DFT results

Ti3Fe2Hg2 (I4/mmm) by r2SCAN -> weighted surface energy of the Wulff shape 1.05 J m-2, Wulff area fraction of the main facet family 52 %, degree of elongation of the equilibrium particle shape 1
ordered CsLaTa1.5Nb0.5O7 (No. 8) by HSE06 -> theoretical electronic band gap E_g with SOC included 3.50 eV
LiAgZn4Al2O8 (No. 14) by HSE06 -> theoretical energy gap 2.80 eV
AgHg2InS4 (No. 8) by r2SCAN+rVV10 -> formation enthalpy -0.36 eV atom⁻¹
Hf6Hg4Bi2N3 (No. 12) by r2SCAN -> mass per unit volume 13.72 g/cm^3, atomization energy per atom 4.70 eV atom⁻¹, electronic DOS g(E_F) 0.408 per eV per atom
TiPd4Zn3 (Im-3m), (110) surface by r2SCAN -> specific surface energy 1.26 J m-2
double perovskite La2MgIrO6, (111) facet by band alignment (HSE06, as a correction to r2SCAN) (remark: about 1.7 eV more on a face of like energy) -> HSE06 CBO vs. GaAs -0.07 eV
ScIn5Al6O18 (No. 8), H interstitial by the study of a defect in DD-RSH-CAM (in r2SCAN's lattice) -> DD-RSH-CAM donor level of H_i below the conduction band minimum 0.49 eV, defect acceptor level above the VBM (DD-RSH-CAM) 5.86 eV, DD-RSH-CAM energy separation between the deepest defect level and the nearer of the VBM and CBM 0.49 eV, DD-RSH-CAM formation energy of H_i⁺ at the VBM referenced to H2 gas -3.74 eV
Al3O4(OH) (No. 5), spin-restricted by r2SCAN -> mass per unit volume 3.75 g/cm^3, atomization energy per atom 5.94 eV atom⁻¹
Ti14W4B4C17 (P-3m1) by r2SCAN -> average volume per atom 9.9 Å^3/atom
PbPtI6 (No. 15), H interstitial by r2SCAN+rVV10, against HSE06's band edges -> E_C − E_D 0.75 eV, acceptor energy level E_A measured from the top of the valence band 0.79 eV, deepest defect level measured from the nearest band edge 0.75 eV
Ca4TiSn3O12 (No. 148) by r2SCAN -> modulus of rigidity (G) 62 GPa, E 162 GPa
Tc3Si (No. 12), (10-4) facet, slab: large by r2SCAN -> r²SCAN ΔE_ads(N) -1.91 eV, r²SCAN ΔE_ads(O) -1.51 eV, r2SCAN adsorption energy of N relative to that of O -0.40 eV
Nb2O5 (No. 12) by r2SCAN+rVV10 -> modulus of rigidity (G) 49 GPa, E 128 GPa [experiment: Nb2O5 (P2/m): shear modulus 58.5 GPa (polycrystal, 295 K, sonic resonance); Nb2O5 (phase not stated): Young's modulus 150 GPa (ceramic, 293 K, hot pressed, approximate value)]
Pt3AlSi5 (No. 44) by r2SCAN -> average volume per atom 16.0 Å^3/atom
NaMoAs2 (No. 187), (11-21) facet by r2SCAN+rVV10 -> work function Φ 2.99 eV
As4S3 (No. 11) by r2SCAN+rVV10 -> modulus of rigidity (G) 6 GPa, E 16 GPa
MgAu3 (No. 139) by r2SCAN -> modulus of rigidity (G) 35 GPa, E 97 GPa
La2Hf3Te2 (I4/mmm) by r2SCAN -> net magnetization 0.00 μB per atom
Ti4Sb3O2 (No. 123) by r2SCAN -> formation enthalpy -1.42 eV atom⁻¹
pseudowollastonite-type BaGeO3 by HSE06 -> net magnetization 0.00 μB per atom
triclinic Sr2V2O7 by r2SCAN+U, scaled to measurement -> Mn²⁺ luminescence energy from r2SCAN+U 1.74 eV
Cu3Se2S (Cmcm), (010) surface by r2SCAN -> specific surface energy 0.41 J m-2
GdFeSc30Te16Se32 (No. 42) by r2SCAN+rVV10 -> mass per unit volume 4.78 g/cm^3, decomposition energy ΔE_d (compound minus competing phases) 51 meV per atom, atomization energy per atom 4.99 eV atom⁻¹